According to r²SCAN, the potassium zinc zirconium sulfide K2Zn2ZrS5 in C2/m has a density of 3.25 g/cm³, an energy above competing phases of 30 meV/atom and a cohesive energy of 3.91 eV/atom.
At the r2SCAN+rVV10 level, the gallium telluride Ga7Te10 in R32 shows a volume of 31 Å³/atom. In the lab, it shows a volume of 31.10 Å³/atom (diffraction).
At the r²SCAN level, Ru4Ni2Ca2KP6 in I4/mmm shows a net moment of 0.0 μB/atom.
According to r2SCAN+rVV10, a neutral tellurium monovacancy in rubidium scandium telluride RbScTe2 in R-3m has an energy of a vacancy of the most electronegative element of 3.93 eV and a change of the net moment by a vacancy of 1.48 μB.
At the HSE level, the silver molybdenum oxide AgMo3O10 in P2/c shows a net moment of 0.1 μB/atom.
At the the study of doping limits (r2SCAN+rVV10, against HSE06's band edges) level, PbSeO4 (lead(II) selenate) in C2/c shows a p-type doping limit above the valence-band top of 1.02 eV.
At the r²SCAN level, a neutral bismuth monovacancy in NaBiS2 (sodium bismuth disulfide) in P41212 shows a change of the net moment by a vacancy of 1 μB.
According to r²SCAN, L12 Mn3Sb in Pm-3m has a density of 7.28 g/cm³, an energy above competing phases of 60 meV/atom, a cohesive energy of 3.13 eV/atom and a states at Fermi level of 0.76 per eV per atom.
According to r2SCAN+D4, the (0 0 1) facet of Nb4Te3Br5 in P1 has a surface energy of 0.1 J/m2.
At the r²SCAN level, hexagonal SnFe3 shows a calculated band gap of 0.0 eV.
According to r²SCAN, the (1 1 1) facet of MgTaRuIr intermetallic in F-43m has a surface energy of 2.9 J/m2.
At the r²SCAN level, Nb2Ti2HfC4As in R-3m shows a density of 7.87 g/cm³, an energy above competing phases of 43 meV/atom, a cohesive energy of 7.07 eV/atom and a states at Fermi level of 0.44 per eV per atom.